Compound  Space group  Case  measured  Method  Remark  Result
Co2BiO6  P-31m  -  -  PET-OMat-S (machine-learned potential)  without LO-TO splitting  highest zone-center phonon frequency 596 cm-1
In2S2Te  R3m  [0001] axis strained uniaxially by -1.5%  -  HSE06+D3(BJ)  -  density of states within about 0.2 eV of the Fermi level 0.163 states/eV per atom
calcium metavanadate  C2/m  biaxial ε∥ = +1.2%, (001) plane  -  r²SCAN  -  volume 14.4 Å³/atom
molybdenum disulfide  P6_3mc  -  MoS2 (molybdenite, P63/mmc): density 5.06 g/cm³  r2SCAN+D3(BJ)  -  density 5.009 g/cm³; mean distance to the nearest neighbour 2.415 Å; lattice constant a 3.206 Å; mean distance from the Mo site to its 6 nearest neighbours 2.415 Å
Mo4Ag3  Fmmm  -  -  HISS  -  computed band gap 0.00 eV
rhombohedral BiFeO3  R3c  +2.25% shear strain between [1-100] and [0001]  -  PET-OMat-S+D3(BJ) (machine-learned potential)  -  energy relative to the unstrained cell 1.023 meV/atom; shear stress 1.141 GPa
C10H15N3S8  P1  -  -  HSE06+D3  doubtful  mean electron effective mass 3.07 m_e
Rb2ZnGeSe4  P4/nbm  -  -  BEEF-vdW  -  energy relative to the I-42m order 8.930 meV/atom
In3GaN3Sb  P3m1  [0001] axis strained uniaxially by +1%  -  r2SCAN+rVV10  -  mean transverse strain -0.072 %
nickel diselenide  Pbca  -  NiSe2 (Pa-3): formation enthalpy -108.78 kJ/mol  OFR2  doubtful: it includes the strain energy of another functional's geometry  formation energy -0.30 eV/atom
Sr2AgO2I  R-3m  -  -  r²SCAN  -  mean electron effective mass 0.60 m_e
La2AgSi  Fm-3m  -  -  SG4  -  bulk modulus 64 GPa
Rb3Cl2Br  P-3m1  -  -  GGA-PBEsol  -  density 3.075 g/cm³; mean distance to the nearest neighbour 3.304 Å; lattice constant a 4.695 Å; lattice constant c 11.52 Å; mean distance from the Rb site to its 6 nearest neighbours 3.322 Å
Sr2ZrPdO6  Fm-3m  -  -  HSE  -  density 6.037 g/cm³; mean distance to the nearest neighbour 2.146 Å; lattice constant a 8.020 Å; mean distance from the Sr site to its 12 nearest neighbours 2.836 Å
TaCoNi  Cmcm  -  -  HISS  without LO-TO splitting  highest zone-center phonon frequency 338 cm-1
CoPd3GeSi3  Pm  -  -  WC  -  density of states within about 0.2 eV of the Fermi level 0.278 states/eV per atom
ceria (CeO2)  Fm-3m  -  smallest direct gap 3.27 eV (cubic fluorite, powder, UV-vis absorption)  HSEsol  -  computed smallest direct gap 3.851 eV
C5N4  R3c  biaxial ε∥ = +3%, (11-20) plane  -  mTASK  doubtful  mean electron effective mass 3.52 m_e
C4H4N8O2  P21/c  +1.2% uniaxial strain along [001]  -  HSE06+D3  -  longest distance from N to its first shell of neighbours 1.407 Å; mean transverse strain -0.553 %
NbVS2Se2  P-3m1  collinear AFM, moments changing sign from one (0001) plane to the next  -  rVV10  -  density of states within about 0.4 eV of the Fermi level 0.622 states/eV per atom; largest spin moment on one atom 0.788 μB; energy relative to the ferromagnetic start -3.87 meV per V atom
Mn2SnSe4  I-42m  -  -  GGA-PBEsol  -  hole mass (harmonic mean over directions) 1.211 m_e; shear modulus (Hill average) 13.95 GPa; Young's modulus (Hill average) 35.92 GPa; largest spin moment on one atom 3.914 μB; Poisson's ratio (Hill average) 0.288
graphite (carbon)  P6_3/mmc  [1-100] axis strained uniaxially by +0.75%  unstrained C (graphite α, hexagonal, P63/mmc): a = 2.461, c = 6.707 Å (293 K); unstrained C (lonsdaleite, P63/mmc): density 3.51 g/cm³  r2SCAN+rVV10  -  lattice constant a 2.471 Å; lattice constant c 6.655 Å; density 2.278 g/cm³; mean distance to the nearest neighbour 1.421 Å; shortest distance from C to its first shell of neighbours 1.421 Å; longest distance from C to its first shell of neighbours 1.428 Å
MnGaSn  I4/mmm  collinear AFM, moments changing sign from one (001) plane to the next  -  GGA-PBEsol  -  density of states within about 0.4 eV of the Fermi level 0.726 states/eV per atom; largest spin moment on one atom 1.790 μB; energy relative to the ferromagnetic start 18.00 meV per Mn atom
palladium monotelluride  Fm-3m  biaxial ε∥ = +1%, (001) plane  unstrained PdTe (P63/mmc): volume 21.17 Å³/atom (diffraction)  r2SCAN+rVV10  -  volume 21.7 Å³/atom